Simulation summary

r²SCAN+rVV10 predicts that monoclinic O₂S₃Sb₂Sr₂ in C2/m, no. 12 (ε_biax = -1.2% in the (001) plane) has an E_strain of 2.426 meV atom⁻¹ and a direction-averaged in-plane stress σip (positive for tension) of -1.521 GPa.

HSE06 hybrid DFT predicts that rhombohedral HgMgS₄Zn₂ in R3m, no. 160 (+2.4% biaxial strain parallel to (0001), zero out-of-plane strain) has a computed minimum vertical band gap of 1.860 eV, an E_strain of 11.31 meV atom⁻¹ and a direction-averaged in-plane stress σip (positive for tension) of 3.255 GPa.

r2SCAN meta-GGA gives tetragonal AgSr₂ in I4/mmm, no. 139 an E_form of -0.16 eV/atom.

DD-RSH-CAM predicts that Zn2SSe in R3m (+1% biaxial strain in the (0001) plane) has a computed minimum vertical band gap of 3.050 eV.

HSE06 hybrid DFT gives PdCuAsO in P4/nmm (remark: without LO-TO splitting) a highest-frequency Γ mode without LO–TO splitting of 516 cm^-1.

PET-OMat-S (machine-learned potential) gives wurtzite zinc telluride (ε_biax = -1.2% in the (0001) plane) an atomic volume of 29.0 A^3/atom. Experimentally, unstrained ZnTe (P63mc) has a volume of 27.59 Å³/atom (diffraction).

HSE06 hybrid DFT gives CaRuO4 in I41/a (-1% biaxial strain in the (001) plane) a lattice constant a of 5.153 Å, a cell length c of 11.68 Å, a volumetric mass density of 4.394 g/cm³, a mean NN distance of 1.870 Å, a distance from oxygen to the closest atom in its first coordination shell of 1.758 Å and a longest O–X distance (X = first-shell neighbor) of 1.758 Å.

DFT-LDA predicts that tetragonal ordered In₀.₄Al₀.₆P in I-4m2, no. 119 (at 2 GPa) (remark: without LO-TO splitting) has a highest-frequency Γ mode without LO–TO splitting of 460 cm^-1.

rSCAN gives tetragonal CuHfMoTi in P4mm, no. 99 (remark: doubtful: it includes the strain energy of another functional's geometry) an E_form of -0.12 eV/atom.

DFT (PBEsol) predicts that PtCd2 in Cmcm has a minimum optical phonon frequency ω_min at the Γ point (imaginary modes negative) of 62.99 cm^-1, an electron-phonon coupling strength λ of 0.295 and an electron mean free path at 300 K of 14.76 nm.

r²SCAN+rVV10 predicts that rhombohedral As₂PbTe₄ in R-3m, no. 166 has an atomic volume of 29.7 A^3/atom.

r2SCAN meta-GGA predicts that rhombohedral Ag₈F₆S in R-3, no. 148 (ε_biax = +0.5% in the (10-10) plane) has an atomic volume of 15.9 A^3/atom.

MS-PBEl predicts that Fe5Ga in Cmmm (+0.8% biaxial strain in the (001) plane) has a N(E) within ~0.2 eV of EF of 0.581 states/eV per atom, a spin polarization P close to the Fermi level of -19.02 % and a maximum local spin moment of 2.593 μ_B.

SevenNet-0 (machine-learned potential) predicts that tetragonal B₂GaLa₂N₂Ni in P-4m2, no. 115 (remark: without LO-TO splitting) has a highest-frequency Γ mode without LO–TO splitting of 1028 cm^-1.

HSEsol predicts that orthorhombic Ag₂Cu₂LaLuZn₆ in Imm2, no. 44 (ε_biax = +0.8% in the (010) plane) has a computed bandgap of 0.00 eV.

r²SCAN+rVV10 predicts that monoclinic ordered P₂Se₀.₇₅S₀.₂₅ in Cm, no. 8 has a mh* (harmonic average over directions) of 0.470 m0 and a mixing enthalpy with respect to P21/m P₂Se and P21/m P₂S of 0.038 meV atom⁻¹.

DFT (PBEsol) predicts that hexagonal C₂Hf₄PSi in P-6m2, no. 187 has a c33 of 335.9 GPa, a c44 of 153.9 GPa, a Poisson's ratio νH in the Hill approximation of 0.226, a polycrystalline P-wave velocity of 5.578 km s⁻¹, a S-wave velocity of the polycrystalline material of 3.320 km s⁻¹ and a Debye temperature derived from elastic moduli of 443.9 K.

DFT (PBEsol) predicts that tetragonal ordered GaSb₀.₅P₀.₅ in P-4m2, no. 115 (remark: doubtful: the gap is so narrow that the bands may be crossed or inverted) has a computed bandgap of 0.10 eV.

DFT (PBEsol) gives YMnPb in P63/mmc an E_form of -0.10 eV/atom.

PET-OMat-S (machine-learned potential) gives monoclinic Cu₅In in C2/m, no. 12 (ε_biax = +1.5% in the (001) plane) an E_strain of 3.424 meV atom⁻¹ and a direction-averaged in-plane stress σip (positive for tension) of 2.592 GPa.

DFT (PBEsol) predicts that trigonal F₆SnSr in P312, no. 149 (shear strain of +5.4% between the [11-20] and [1-100] directions) has an E_strain of 1.059 meV atom⁻¹ and a tangential stress of 0.366 GPa.

DFT (PBEsol) predicts that rhombohedral Cd₃MgSeTe₃ in R3m, no. 160 has a Debye temperature derived from elastic moduli of 169.3 K.

MS0 predicts that HfSnSe3Te in P3m1 has a N(E) within ~0.2 eV of EF of 0.106 states/eV per atom.

DFT-LDA predicts that tetragonal LuNb₂O₈Sc in I-4m2, no. 119 (cell parameters taken from LuScV₂O₈) has a computed minimum vertical band gap of 3.609 eV.